First-principles data

formula  symmetry  case  experiment  theory  remark  result
cubic double perovskite Sr2MnWO6  Fm-3m  -  Sr2MnWO6 (P21/c): ordered moment 4.54 μB (for Mn, 2.4 K, neutron powder diffraction)  HSE06  -  ω_max(Γ) of the simulation cell 883.6 cm⁻¹; maximum atom-resolved spin moment 4.359 μB
Ta3Pd2  I4/mmm  -  -  LDA  -  cell volume per atom 16.0 Å3/atom
Mg3HfZr5N3  Cm  -  -  PBEsol  -  mass density 5.938 g cm⁻³; unit-cell parameter b 9.739 Å; ∠(a, c) of the conventional cell 103.9 °; average distance between Zr and its 3 nearest neighbours 2.247 Å; average distance between Hf and its 3 nearest neighbours 2.202 Å
Nb2FePtSn2  I-42d  -3% biaxial strain in the (100) plane  -  r2SCAN  -  ΔE vs. the undeformed cell 32.38 meV atom⁻¹; mean biaxial stress (tension positive) -9.386 GPa
Cu2ZnAl2Se5  Cm  -  -  PBEsol  -  aggregate shear-wave velocity VS 2.413 km/s; Debye temperature from elastic constants 289.3 K
KAlH2  Cmcm  -  -  r2SCAN  -  effective mass of electrons 0.28 m₀
CuAl4  R-3m  -  -  r²SCAN+rVV10  -  cell volume per atom 14.9 Å3/atom
gallium tantalate  Cmmm  -  -  vdW-DF2  -  lowest optical phonon frequency at Γ (imaginary shown as negative) 76.44 cm⁻¹
SrAuPdSi2  I-4m2  -  -  HSE06  -  lowest optical phonon frequency at Γ (imaginary shown as negative) 68.32 cm⁻¹
CsK2P  Fm-3m  -  -  BEEF-vdW  -  cell volume per atom 36.3 Å3/atom
L1₂-ordered Pd3Ag  -  (001)-plane biaxial strain: -2.25%, cell clamped out of plane  -  r2SCAN  without LO-TO splitting  highest Γ-point phonon frequency 234 cm⁻¹
TaNbCo3Cu  R3m  +1.5% biaxial strain in the (0001) plane  -  HSE06  -  lowest optical phonon frequency at Γ (imaginary shown as negative) -52.79 cm⁻¹
Hf3MnO  Pm-3m  -  -  HSE06  -  net magnetization 0.63 μB per atom
TaAl  P4/nmm  -  -  r2SCAN  -  cell volume per atom 17.2 Å3/atom
LuCuSn  P63mc  -  -  PET-MAD-S 1.6 (machine-learned potential)  -  formation energy -0.58 eV atom⁻¹
LaPt3P  P4mm  -  -  PBEsol  -  bulk modulus 177 GPa
NbRhAu  I4mm  -  -  HSE06  -  density of states N(E) averaged over approximately EF ± 0.2 eV 0.479 states/eV per atom; mean Fermi speed 4.404 10⁵ m/s
indium(I) chloride  Cmcm  ε_biax = +0.75% in the (001) plane  -  PBEsol  -  ΔE vs. the undeformed cell 0.185 meV atom⁻¹; mean biaxial stress (tension positive) 0.141 GPa
Ag2InSnSb2  R3m  -  -  HSE06  -  formation energy 0.08 eV atom⁻¹
ζ′-Au5Sn  -  pressure: 15 GPa  -  PBEsol  -  lowest optical phonon frequency at Γ (imaginary shown as negative) 54.42 cm⁻¹
IrNi4  I4/m  -  -  PBEsol  without LO-TO splitting  highest Γ-point phonon frequency 270 cm⁻¹
ordered Ti2CSi0.5Sn0.5  P-6m2  -  -  r²SCAN-L  doubtful: it includes the strain energy of another functional's geometry  formation energy -0.79 eV atom⁻¹
Zr2PdAl2  P4/mbm  -  -  HSE06  doubtful: it includes the strain energy of another functional's geometry  formation energy -0.75 eV atom⁻¹
Sr6PtAg  Amm2  -  -  PBEsol  -  formation energy -0.31 eV atom⁻¹